Crystal & Space group & Functional & Remark & Maximum zone-center phonon frequency (no LO-TO splitting) [cm^-1] & experiment \\
\hline
NaYbSe$_2$ & R$\bar{3}$m & GGA-PBE & without LO-TO splitting & 182 & highest zone-centre phonon 172.8 cm⁻¹ (single crystal, 3.3 K, Raman) \\